InAu4P10 [R3m, #160], neutral V_P (site 3 of 4), 30-atom cell, from the pure elements | PET-OMat-S (machine-learned potential) | defect formation energy 1.2 eV
RbCsF4 [Cmmm, #65] | GGA-PBEsol | compression modulus 22 GPa
MgCu2SiS4 [Pmn21], Ta substituting for Mg, 1 in 4 | r2SCAN+D3(BJ) | calculated largest energy gap near the Fermi level 0.975 eV | calculated energy gap between occupied and unoccupied states 0.539 eV; vs experiment: undoped MgCu2SiS4 (Pmn21): band gap 3.2 eV (powder, UV/Vis/NIR diffuse reflectance)
HfCu2Tl2Se4 [C2/m, #12] | DFT-LDA (remark: doubtful: the gap is so narrow that the bands may be inverted) | conduction-band effective mass 0.30 mₑ
rhombohedral BaBiO3 [R-3] | rMS-RPBEl | calculated energy gap 0.0 eV
InCu2 [Cmcm, #63], (001) face, 8.5 Å film | r2SCAN meta-GGA | surface energy σ 1.0 J/m2
L12 TiPd3 [Pm-3m] | HSE06 hybrid DFT | electronic density of states near the Fermi level (within about 0.4 eV) 0.503 states/eV per atom
AlZn3Sc2 [P6_3/mmc, #194] | r2SCAN meta-GGA | length of lattice vector a 5.267 angstrom | unit cell dimension c 8.409 angstrom | D_calc 5.147 g/cm^3 | mean nearest-neighbour (NN) spacing 2.704 angstrom | smallest interatomic separation 2.528 angstrom
Hg6Cd3ZnS2Te8 [Cm, #8] | PET-OMat-S (machine-learned potential) | Hill-averaged shear modulus GH 14.88 GPa | polycrystalline Young's modulus (Hill) 39.30 GPa | maximum phonon frequency at Γ (simulation cell) 268.1 cm-1 | mixing energy relative to Cd2Hg3STe4 and Zn2Hg3STe4 in the R3m structure -10.83 meV/atom | Poisson's ratio (Hill) 0.321 | longitudinal wave speed cL in a polycrystal 2.921 km s⁻¹
FrVN2 [Fd-3m] | HSE06 hybrid DFT | calculated largest energy gap near the Fermi level 1.272 eV | calculated energy gap between occupied and unoccupied states 1.272 eV
AuRb5O2Te [P4/mmm, #123] | GGA-PBEsol | mean atomic volume 33 Å³ per atom
YZr2Zn9 [C2/m], Nb substituting for Zr, 1 in 6 | HSE06 hybrid DFT | electronic density of states near the Fermi level (within about 0.4 eV) 0.506 states/eV per atom
BiSrSe2F [P4/nmm, #129] | r2SCAN+D3(BJ) | directionally averaged hole effective mass (harmonic mean) 0.197 mₑ
Zn2Ga2Al3 [C2/m], (100) surface, 17.1 Å film | r2SCAN+SOC | surface energy σ 0.8 J/m2
CdCa2SbBr3 [P4/mmm, #123] | SevenNet-0 (machine-learned potential) | compression modulus 32 GPa
Cs4H3Br [Pmmm, #47], neutral V_Cs (site 1 of 3), 32-atom cell, from the pure elements | GGA-PBEsol | defect formation energy 2.6 eV